According to r2SCAN+D3(BJ), Hg2O3Te (#28) (remark: doubtful) has a lattice constant c of 3.559 Å. When it is measured, a = 10.576, b = 5.958, c = 3.749 Å (diffraction, on the paper's own axes). At the SevenNet-l3i5 (machine-learned potential) level, α-BiFeO3 (-0.75% biaxial strain in the (0001) plane) shows an energy relative to the unstrained cell of 1.173 meV/atom and a mean in-plane stress, positive in tension of -1.941 GPa. At the PET-OMat-S (machine-learned potential) level, N3Ru2Zr (#164) shows a lowest optical phonon at the zone centre (negative if imaginary) of -129.6 cm⁻¹. According to SevenNet-0 (machine-learned potential), GaNbO4 (#26) has a shear modulus (Hill average) of 20.88 GPa and a Young's modulus (Hill average) of 52.20 GPa. According to PBE+D3(BJ), Pb3S4Se4Zr (#156) has an energy of formation of -0.41 eV per atom. According to DFT (PBEsol), rock-salt AlN has a shear modulus (Hill average) of 233.2 GPa, a Young's modulus (Hill average) of 540.5 GPa, an elastic constant C11 of 464.3 GPa, an elastic constant C12 of 164.2 GPa and an elastic constant C44 of 313.3 GPa. In the lab, AlN (P63mc) shows a shear modulus of 130.8 GPa and a Young's modulus of 340 GPa. According to HSEsol, O3PbZr (#38) has a calculated smallest direct gap of 3.898 eV. At the DFT (PBE) level, S4VW (#187) (remark: doubtful: it includes the strain energy of another functional's geometry) shows an energy of formation of -0.88 eV per atom. At the DFT (PBE) level, BiO2TeY (#107) shows a hole mass (harmonic mean over directions) of 0.368 m_e. At the PBE+D3(BJ) level, ordered GeS0.5Se1.5 (#156) shows a density of 5.314 g/cm³, a mean distance to the nearest neighbour of 2.526 Å, a lattice constant a of 3.549 Å, a lattice constant c of 11.87 Å and a mean distance from the Ge site to its 6 nearest neighbours of 2.533 Å. According to WC, ordered Sc0.5In0.5N (#123) (remark: doubtful: it includes the strain energy of another functional's geometry) has an energy relative to the C2/m order of 22.45 meV/atom. At the MACE-MPA-0 (machine-learned potential) level, CoGa2Mn3V2 (#160) shows an energy of formation of -0.28 eV per atom. According to PET-MAD-S 1.6 (machine-learned potential), GeHgO3 (#155) (-2% biaxial strain in the (0001) plane) has an energy relative to the unstrained cell of 12.39 meV/atom and a mean in-plane stress, positive in tension of -8.566 GPa. At the DFT (PBE) level, TiNbAl6 (P4/mmm) shows a density of states within about 0.2 eV of the Fermi level of 0.295 states/eV per atom. At the DFT (PBE) level, HfNi3Sn3Ti2 (#44) shows a lattice constant a of 4.249 Å, a lattice constant b of 12.74 Å, a lattice constant c of 6.014 Å, a density of 8.229 g/cm³, a mean distance to the nearest neighbour of 2.570 Å and a shortest distance from Ni to its first shell of neighbours of 2.553 Å. At the DFT (PBEsol) level, HgMgO8W2 (#3) shows a calculated smallest direct gap of 2.536 eV.